{"compound": "rhombohedral Al2NP", "space_group": "R-3m, #166", "system": "N-site Si, site fraction 1/7", "method": "PBEsol", "a-axis lattice constant [Å]": 3.251, "c-axis length [Å]": 16.64, "⟨dNN⟩ (dopant site, 6-fold coordination) [Å]": 2.470, "ΔV/V (per-atom volumes) [%]": 7.585}
{"compound": "hexagonal ordered W0.5Mo0.5S2", "space_group": "P-6m2, #187", "system": "W-site Sb, site fraction 1/4", "method": "r²SCAN+D3(BJ)", "a-axis lattice constant [Å]": 3.252, "c-axis length [Å]": 12.20, "⟨dNN⟩ (dopant site, 6-fold coordination) [Å]": 2.523, "ΔV/V (per-atom volumes) [%]": 4.029}
{"compound": "cubic SnPtMgLi", "space_group": "F-43m, #216", "method": "r2SCAN", "a-axis lattice constant [Å]": 6.433, "expt.": "a = 6.368 Å (powder X-ray diffraction)"}
{"compound": "rhombohedral manganese(II) sulfide (MnS)", "space_group": "R-3m, #166", "system": "Mn-site Ag, site fraction 1/14", "method": "PBEsol", "a-axis lattice constant [Å]": 3.575, "c-axis length [Å]": 8.695, "⟨dNN⟩ (dopant site, 6-fold coordination) [Å]": 2.632, "ΔV/V (per-atom volumes) [%]": 0.645}
{"compound": "fluorite-type strontium chloride", "space_group": "Fm-3m, #225", "system": "Sr-site Ba, site fraction 1/8", "method": "r2SCAN", "a-axis lattice constant [Å]": 7.040, "⟨dNN⟩ (dopant site, 8-fold coordination) [Å]": 3.126, "ΔV/V (per-atom volumes) [%]": 1.867}
{"compound": "Ta2As3P", "space_group": "Cm", "method": "PBEsol", "a-axis lattice constant [Å]": 9.204, "length of lattice vector b [Å]": 3.332, "c-axis length [Å]": 7.697}
{"compound": "rhombohedral iron palladium (FePd)", "space_group": "R-3m, #166", "method": "PBEsol", "a-axis lattice constant [Å]": 2.677, "c-axis length [Å]": 12.88, "mass density [g/cm^3]": 10.12, "nearest-neighbor distance averaged over all atoms [Å]": 2.645, "shortest interatomic contact [Å]": 2.645}
{"compound": "InGaAs2", "space_group": "P3m1", "method": "r2SCAN", "a-axis lattice constant [Å]": 4.150, "c-axis length [Å]": 20.60}
{"compound": "ZrTa2C3", "space_group": "Immm", "method": "PBE", "a-axis lattice constant [Å]": 3.211, "length of lattice vector b [Å]": 4.551, "c-axis length [Å]": 9.649, "mass density [g/cm^3]": 11.52, "nearest-neighbor distance averaged over all atoms [Å]": 2.251, "shortest interatomic contact [Å]": 2.241}
{"compound": "ThNi2Ge2", "space_group": "I4/mmm", "system": "Sb substituting for Ge, under +0.75% of biaxial strain in the (001) plane (on the ordered crystal's own axes), 5.56% Sb", "method": "PBEsol", "a-axis lattice constant [Å]": 4.165, "c-axis length [Å]": 9.602, "⟨dNN⟩ (dopant site, 5-fold coordination) [Å]": 2.569, "ΔV/V (per-atom volumes) [%]": 0.749}
{"compound": "orthorhombic WIrO5", "space_group": "Amm2, #38", "method": "PBE", "a-axis lattice constant [Å]": 3.790, "length of lattice vector b [Å]": 3.947, "c-axis length [Å]": 12.45}
{"compound": "rock salt cadmium sulphide", "space_group": "Fm-3m, #225", "method": "r2SCAN", "a-axis lattice constant [Å]": 5.459, "expt.": "a = 5.464 Å (powder)"}
{"compound": "orthorhombic NbTaHfC3", "space_group": "Imm2, #44", "method": "r2SCAN", "a-axis lattice constant [Å]": 3.197, "length of lattice vector b [Å]": 4.524, "c-axis length [Å]": 9.592}
{"compound": "orthorhombic PtTiSi2", "space_group": "Pmn21, #31", "method": "PBE", "a-axis lattice constant [Å]": 3.567, "length of lattice vector b [Å]": 5.518, "c-axis length [Å]": 6.308, "mass density [g/cm^3]": 7.999, "nearest-neighbor distance averaged over all atoms [Å]": 2.528, "shortest interatomic contact [Å]": 2.511}
{"compound": "rhombohedral scandium aluminate (ScAlO3)", "space_group": "R3c, #161", "system": "Al-site Cd, site fraction 1/8", "method": "LDA", "a-axis lattice constant [Å]": 5.081, "c-axis length [Å]": 13.32, "⟨dNN⟩ (dopant site, 6-fold coordination) [Å]": 2.167, "ΔV/V (per-atom volumes) [%]": 4.513}
{"compound": "orthorhombic selenium dioxide (SeO2)", "space_group": "Pmc21, #26", "system": "O-site P (site 1 of 3), site fraction 1/16", "method": "PBE+D3(BJ)", "a-axis lattice constant [Å]": 5.399, "length of lattice vector b [Å]": 4.667, "c-axis length [Å]": 7.508, "average distance from the dopant site to its nearest neighbor [Å]": 2.295, "ΔV/V (per-atom volumes) [%]": 5.567}